| crystal | symmetry | system | method | remark | result | experiment |
|---|---|---|---|---|---|---|
| (11-20)-oriented hexagonal TiClF surface | P6₃/mmc, No. 194 | 4.0 Å film | DFT-PBEsol | doubtful: it includes the strain energy of another functional's geometry | surface formation energy 0.2 J/m² | - |
| Ta5NbN6 | P-62m | (10-10) surface, 4.5 Å film | MACE-MPA-0 (machine-learned potential) | - | surface formation energy 2.5 J/m² | - |
| LaAsI6 | R3 | - | PET-OMat-S+D3(BJ) (machine-learned potential) | - | E_form -1.2 eV atom⁻¹ | - |
| monoclinic Nb₂Mo₂Se₃S₃ | Pm, No. 6 | - | DFT-r2SCAN | - | calculated density 6.314 g/cm³; average distance from each atom to its closest neighbor 2.461 Å; a-axis lattice constant 6.413 Å; b-axis lattice constant 3.345 Å; lattice constant c 9.023 Å; β (conventional cell) 105.1 ° | - |
| (001)-oriented CaC2-type LaC₂ surface | - | 19.6 Å film | DFT (LDA) | - | density of states N(E) averaged over approximately E_F ± 0.2 eV 0.287 states/eV per atom | - |
| CoNi | R-3m | (10-10) surface, 3.5 Å film | optB88-vdW | - | net magnetization 1.3 μB/atom | - |
| trigonal indium gallium aluminum nitride InGaAlN₃ | P3m1, No. 156 | - | PW91 | doubtful: it includes the strain energy of another functional's geometry | E_form -0.7 eV atom⁻¹ | - |
| monoclinic Zr-W-Al compound ZrWAl₆ | C2/m, No. 12 | Hᵢ⁰ center, under +1% of biaxial strain in the (001) plane ({101} on the underlying tetragonal axes), 24-atom cell, from the pure elements | DFT-PBE | doubtful: it includes the strain energy of another functional's geometry | formation energy E_f 0.5 eV | - |
| BiScSTe2 | - | sheet | DFT-PBEsol | doubtful | VBM depth below vacuum 5.8 eV | - |
| tetragonal magnesium zinc oxide MgZn₂O₃ | I-4m2, No. 119 | - | DFT-PBEsol | - | a-axis lattice constant 3.242 Å; lattice constant c 13.52 Å | - |
| Bi2Sb2STe5 | Pm | sheet, 3 layers | r2SCAN+D3(BJ) | doubtful | CBM depth below vacuum 4.8 eV | - |
| monoclinic Zr₃NbMoWN₆ | Cm, No. 8 | - | MACE-MPA-0 (machine-learned potential) | - | Voigt–Reuss–Hill shear modulus 105.2 GPa; VRH Young's modulus 280.0 GPa; maximum zone-centre phonon frequency ω_max of the modelled cell 518.9 1/cm; mixing energy relative to Zr₃NbMo₂N₆ and Zr₃NbW₂N₆ in the Cm structure 7.887 meV/atom; VRH Poisson's ratio 0.330; polycrystalline P-wave velocity 6.891 km/s | - |
| PdPtTe2 | R3m | (11-20) surface, 6.0 Å film | DFT (LDA) | - | density of states N(E) averaged over approximately E_F ± 0.2 eV 0.549 states/eV per atom | - |
| trigonal CoSO | P3m1, No. 156 | ultrathin sheet, 1 layer | DFT-PBEsol | - | density of states N(E) averaged over approximately E_F ± 0.2 eV 0.958 states/eV per atom | - |
| monoclinic Ge₄NF₄Cl | Cm, No. 8 | - | rVV10 | doubtful | directionally averaged hole effective mass (harmonic mean) 1.527 m_0 | - |
| orthorhombic tungsten molybdenum oxide WMoO₆ | Amm2, No. 38 | ultrathin sheet, 2 layers | rev-vdW-DF2 | - | average distance from each atom to its closest neighbor 1.810 Å; thickness d from the bottommost to the topmost atom 13.64 Å; average layer spacing d_avg 7.253 Å | - |
| (10-10)-oriented trigonal yttrium scandium nitride YSc₂N₃ surface | P-3m1, No. 164 | 11.3 Å film | DFT-PBEsol | - | density of states N(E) averaged over approximately E_F ± 0.2 eV 0.300 states/eV per atom | - |
| delta-GaSe | - | ultrathin sheet, 4 layers | PBE+D3(BJ) | - | electron effective mass 0.13 m_0 | - |
| Cs3RbGa4S8 | C2 | - | PET-OMat-S (machine-learned potential) | - | Voigt–Reuss–Hill shear modulus 5.98 GPa; VRH Young's modulus 15.62 GPa; maximum zone-centre phonon frequency ω_max of the modelled cell 370.0 1/cm; mixing energy relative to CsGaS₂ and RbGaS₂ in the C2/c structure 1.885 meV/atom; VRH Poisson's ratio 0.306; polycrystalline P-wave velocity 2.563 km/s | - |
| tetragonal Ta-W-Mo compound TaWMo | I4mm, No. 107 | Nb_W center, 20% Nb | DFT-r2SCAN | - | a-axis lattice constant 3.200 Å; lattice constant c 9.674 Å; average distance from the impurity site to the 14 nearest atoms 2.971 Å; per-atom volume change ΔV/V_0 0.728 % | - |
| tetragonal Zn₄ZrP₂As₂ | P4/mmm, No. 123 | V_As⁰ center (4-fold site), 36-atom cell | DFT-PBEsol | - | density of states N(E) averaged over approximately E_F ± 0.4 eV 0.262 states/eV per atom | - |
| (11-20)-oriented hexagonal Mo-Ru compound MoRu surface | P-6m2, No. 187 | 8.2 Å film | DFT-PBEsol | - | surface formation energy 3.0 J/m² | - |
| HfZr2Se6 | P-3m1 | Nb substituting for Zr, 25% Nb | DFT (LDA) | - | calculated E_LUMO − E_HOMO 0.000 eV | - |
| (110)-oriented β-SbO₂ surface | - | 7.9 Å film | DFT-r2SCAN | - | electron work function 6.5 eV | - |
| MgZn3O4 | Cmc21 | - | DFT-r2SCAN | - | a-axis lattice constant 6.491 Å; b-axis lattice constant 11.24 Å; lattice constant c 5.199 Å; calculated density 4.982 g/cm³; average distance from each atom to its closest neighbor 1.967 Å; mean bond length at the Zn site for 4-fold coordination 1.979 Å | - |
| monoclinic Ru-Ir-Co compound RuIrCo₃ | Cm, No. 8 | - | DFT-r2SCAN | - | density of states N(E) averaged over approximately E_F ± 0.4 eV 1.081 states/eV per atom; spin polarisation near the Fermi level -25.91 %; maximum local spin moment 1.949 μB | - |
| rhombohedral indium gallium aluminum oxide InGaAl₂O₆ | R3, No. 146 | In_Al⁰ center (site 1 of 2), 40-atom cell | HSE06@PBE | - | calculated maximum bandgap in the neighbourhood of the Fermi energy 4.465 eV; calculated E_LUMO − E_HOMO 4.465 eV | - |
| Li3N | P6/mmm | (11-20) surface, 12.6 Å film | r2SCAN+D3(BJ) | - | calculated minimum direct band gap 1.385 eV | - |
| monoclinic cadmium magnesium oxide CdMg₃O₄ | Pm, No. 6 | - | DFT-PBEsol | - | mean bond length at the Mg site for 4-fold coordination 1.991 Å | - |
| BaSrTi2O6 | P4mm | neutral O vacancy (site 2 of 4), 30-atom cell, from the pure elements | SevenNet-l3i5 (machine-learned potential) | - | formation energy E_f 5.1 eV | - |
| 2H-WS2 | P63/mmc | sheet, 5 layers | rev-vdW-DF2 | - | calculated band gap 1.1 eV | WS2 (P63/mmc): band gap = 1.82 eV (film, 2 layers) |
| FeSb2 | - | (010) film, about 13 Å thick, with As for the outermost Sb | DFT-PBEsol | - | electron work function 4.6 eV | - |